We ran PBEsol on Y6IrS5 (space group No. 12) and found that its ρel-ph (T = 300 K, lowest-resistivity direction) is 67.03 μΩ-cm, its ρ_max/ρ_min over crystal directions is 1.38, its phonon-limited electrical resistivity at 77 K from the Ziman formula is 12.29 μΩ-cm, its phonon-limited TCR at room temperature is 0.364 % per K, its Drude transport lifetime τtr at room temperature is 10.1 fs and its ħω_p (PBEsol) is 2.48 eV.
When Mn4Fe2Ga3 (space group No. 139) (double counting: fixed, bands: r2scan, kelvin: 600, wavelength: 5000) is calculated with r2SCAN+DMFT at 600 K with a fixed double counting, paramagnetic, from the conductivity under 0.5 eV, the DMFT plasma energy from the partial conductivity sum rule with a cutoff of 0.5 eV is 3.64 eV.
When BaCr2O4 (space group No. 59) is calculated with HSE06, the calculated bandgap is 3.77 eV.
We ran r2SCAN+rVV10 on the (011) surface of RbAg2AsS4 (space group I222) and found that its surface energy σ is 0.33 J/m².
When Cu2InAlTe4 (space group No. 82) is calculated with r²SCAN, the calculated direct gap Eg^dir is 0.95 eV.
We ran r²SCAN on Hf2TaGe2 (space group No. 127) and found that its formation energy from the elements is -0.70 eV per atom.
We ran r²SCAN on CuAs (space group No. 194) and found that its phonon-limited resistivity at room temperature along the most conductive direction (r2SCAN) is 15.88 μΩ-cm, its maximum-to-minimum directional resistivity ratio from the r²SCAN functional is 1.09, its electrical resistivity due to phonon scattering at 77 K, calculated with Ziman's formula and the r2SCAN functional is 3.30 μΩ-cm, its temperature coefficient of resistivity (TCR) due to electron-phonon scattering at room temperature, calculated with r2SCAN is 0.348 % per K, its Drude mean free time of electrons at room temperature from the r2SCAN functional is 4.9 fs and its r2SCAN plasma frequency is 7.71 eV.
We ran r²SCAN on SrZn2O3 (space group No. 36) and found that its shear modulus μ is 29 GPa and its elastic modulus (E) is 81 GPa.
We ran r²SCAN on SrZrN2 (space group R-3m) and found that its ρ is 5.89 g/cm³, its energy relative to competing phases is -85 meV/atom and its cohesive energy is 5.83 eV per atom.
When SrNdPt4 (space group No. 216) is calculated with r²SCAN, the ρ is 14.29 g/cm³, the energy relative to competing phases is 7 meV/atom and the total DOS at the Fermi energy is 0.73 per eV per atom.
We ran r²SCAN on Ho6PuO12 (space group No. 148) and found that its bulk modulus is 155 GPa.
We ran r²SCAN on BaMg9Cd2 (space group No. 141) and found that its ρ(300 K) for 8 nm × 8 nm wire (r2SCAN, SOC-corrected where applicable) is 55.9 μΩ-cm, its Drude transport lifetime τtr at room temperature is 19.2 fs, its r2SCAN Ziman electron-phonon resistivity at 77 K, SOC-corrected where applicable is 4.56 μΩ-cm, its r2SCAN plasma frequency is 2.97 eV, its temperature coefficient of the phonon-limited resistivity at room temperature (r2SCAN, with any spin-orbit correction) is 0.364 % per K and its resistivity anisotropy ρ_max/ρ_min (r2SCAN, with any spin-orbit correction) is 1.18.
We ran r²SCAN on K2Si4O9 (space group No. 2) and found that its electronic part of the relative permittivity at the r²SCAN level is 2.20.
When Li2SiS3 (space group No. 36) is calculated with r²SCAN, the electronic part of the relative permittivity at the r²SCAN level is 4.09.
When the (105) surface of ThCr2Si2-type SmNi2As2 (no spin) is calculated with r²SCAN, the WF is 3.45 eV.
When LiMgBN2 (space group No. 119) is calculated with Boltzmann equation in the hybrid HSE06, the coherence fraction κC/κL at room temperature (HSE06, BTE) is 0.52 %, the κL anisotropy (max/min) at room temperature from the HSE06 phonon BTE is 1.21, the κL along the lowest-κ direction at room temperature (HSE06, BTE) is 28.78 W/(m K), the average fractional linewidth Γ/ω at room temperature from the HSE06 phonon BTE is 1.00 % and the HSE06 lattice thermal conductivity κ_lat at room temperature, averaged over x, y and z is 32.9 W/(m K).
When SnSi2Te6 (space group No. 15) (temperature: 300, bands: hse06, carriers: holes, doping: 19) is calculated with perturbation theory (r2SCAN), the ε∞ used in AMSET is 10.0.
We ran r²SCAN on the (100) surface of Mg2ZnSeS2 (space group Cmc21) and found that its surface energy σ is 0.49 J/m².
We ran r²SCAN on wolframite-type GaTaO4 and found that its atomic volume is 10.6 Å³/atom.
When CsMn(CN)3 (space group No. 225) is calculated with r²SCAN, the intermediate principal plasma energy normalized to the largest is 0.73, the solar absorption efficiency of a flat surface is 82 %, the luminous transmittance in daylight (200 nm film) is 72 %, the localized surface plasmon resonance quality factor −ε1/ε2 at 555 nm is 0.00 and the reflectance R at λ = 555 nm is 7 %.
When Tl2Te3 (space group No. 15) is calculated with r²SCAN, the calculated bandgap is 0.88 eV. When it is measured, the band gap is 0.7 eV (single crystal, conductivity and Hall effect).
We ran r²SCAN on HfNb2C3 (space group No. 139) and found that its formation energy from the elements is -0.78 eV per atom.
We ran r²SCAN on Mg2AsN3 (space group Cmc21) and found that its total magnetic moment per atom is 0.00 μB/atom.
We ran r²SCAN on the (211) surface of MgFeCo (space group No. 74) and found that its surface energy σ is 1.76 J/m².